Computed values

- trigonal Sn₂WSe₄Te₂ (space group P3m1): r²SCAN+rVV10 density of states within about 0.2 eV of the Fermi energy 0.218 states/eV per atom
- monoclinic Ag₇Co₃ (space group C2/m): HSE06 density of states within about 0.2 eV of the Fermi energy 0.268 states/eV per atom, DOS spin polarization near EF -18.03 %, max. atomic spin moment ms 2.224 Bohr magnetons
- half-Heusler NiMnSb (space group F-43m): PBEsol density of states within about 0.2 eV of the Fermi energy 0.245 states/eV per atom, mean Fermi speed 8.151 10⁵ m/s, DOS spin polarization near EF 93.94 %, max. atomic spin moment ms 3.614 Bohr magnetons [measured: ordered moment = 3.85 μB (for Mn, XMCD sum rules)]
- tetragonal TiFe₂Al (space group P4/mmm), (100) biaxial strain, ε∥ = -2.25%, ε⊥ = 0: WC density of states within about 0.2 eV of the Fermi energy 1.196 states/eV per atom, mean Fermi speed 2.035 10⁵ m/s, max. atomic spin moment ms 0.000 Bohr magnetons
- trigonal AlGa₃AsSb₃ (space group P3m1), (0001) in-plane biaxial strain of +2%: r2SCAN density of states within about 0.2 eV of the Fermi energy 0.035 states/eV per atom, ΔE vs. the undeformed cell 8.637 meV per atom, average in-plane stress (σxx + σyy)/2 (tensile > 0) 2.471 GPa
- UPtPb (space group P-62m): PBEsol density of states within about 0.2 eV of the Fermi energy 2.576 states/eV per atom, DOS spin polarization near EF 82.03 %, max. atomic spin moment ms 2.293 Bohr magnetons
- monoclinic LaLuCu₂O₅ (space group Cm): PBEsol density of states within about 0.2 eV of the Fermi energy 0.318 states/eV per atom
- Zr3NO (space group R-3), +1.12% shear strain between [1-100] and [0001]: MS-B86bl density of states within about 0.2 eV of the Fermi energy 0.474 states/eV per atom
- HoCo3Cu2 (space group P6/mmm): BEEF-vdW density of states within about 0.2 eV of the Fermi energy 1.403 states/eV per atom, DOS spin polarization near EF -77.03 %, max. atomic spin moment ms 3.486 Bohr magnetons
- tetragonal TaIrNi₂ (space group P4/mmm): HSE06 density of states within about 0.2 eV of the Fermi energy 0.238 states/eV per atom, mean Fermi speed 3.481 10⁵ m/s, Voigt–Reuss–Hill shear modulus 132.1 GPa, aggregate Young's modulus Y (VRH) 341.6 GPa, C11 422.3 GPa, C12 245.4 GPa
- orthorhombic MoIr₂Co (space group Cmcm), (001) biaxial strain, ε∥ = +1.5%, ε⊥ = 0: SG4 density of states within about 0.2 eV of the Fermi energy 0.895 states/eV per atom, ΔE vs. the undeformed cell 14.10 meV per atom, average in-plane stress (σxx + σyy)/2 (tensile > 0) 11.11 GPa
- monoclinic AgInSn (space group C2/m), +2% [001] uniaxial strain: LDA density of states within about 0.2 eV of the Fermi energy 0.471 states/eV per atom